Computed values

[evGW0@PBEsol] KAlTe2 (space group P4_2/m), -1.5% biaxial strain in the (001) plane: calculated Eg^dir = 3.951 eV
[HSE06 hybrid DFT] cubic GeTe, at 4 GPa (remark: doubtful): calculated Eg^dir = 0.256 eV
[DFT (PBEsol)] Cs2HgSnS4 (space group C2): calculated Eg^dir = 1.650 eV
[DFT (PBEsol)] BaLa2MgS5 (space group I4/mcm): calculated Eg^dir = 1.250 eV
[HSE06+D3] Hf2Zr2S7Se (space group P3m1), +2% uniaxial strain along [0001]: calculated Eg^dir = 1.845 eV, reciprocal of the direction-averaged inverse hole effective mass = 0.324 mₑ, E_strained − E_unstrained = 0.409 meV/atom, axial stress under uniaxial loading (tensile positive) = 0.390 GPa
[DD-r2SCANH] CsPdO6Br (space group P312): calculated Eg^dir = 3.876 eV
[DD-RSH-CAM+SOC] NaSb3O4Br2 (space group Amm2): calculated Eg^dir = 3.890 eV
[v2-sregTM] AlGaO3 (space group R3c): calculated Eg^dir = 4.387 eV [expt.: AlGaO3 (alloy, R-3c): band gap = 6.45 eV (film, XPS energy-loss onset)]
[HSE06+D3] C18H10F6 (space group P-1), at 6 GPa: calculated Eg^dir = 1.564 eV
[GW (G0W0 from r2SCAN)] BiO2 (space group C2/c): calculated Eg^dir = 2.487 eV [expt.: band gap = 2.0 eV (powder)]
[HSE06 hybrid DFT] In5GaSb6 (space group C222), +1% biaxial strain in the (010) plane: calculated Eg^dir = 0.167 eV
[r2SCAN meta-GGA] Rb2PbBr2I2 (space group I4/mmm): calculated Eg^dir = 2.460 eV
[HSE06 hybrid DFT] Al3BNP3 (space group Cm), -1% biaxial strain in the (010) plane: calculated Eg^dir = 1.132 eV, median photon energy of the optical transitions = 5.861 eV
[r2SCAN meta-GGA] Rb2SiAsP (space group Ima2): calculated Eg^dir = 1.975 eV
[HSE06 hybrid DFT] Ba2TiPbO6 (space group P4/mmm): calculated Eg^dir = 1.539 eV
[r2SCAN meta-GGA] Li2BaSiO4 (space group I-42m), +2% biaxial strain in the (100) plane, other dimensions held: calculated Eg^dir = 5.330 eV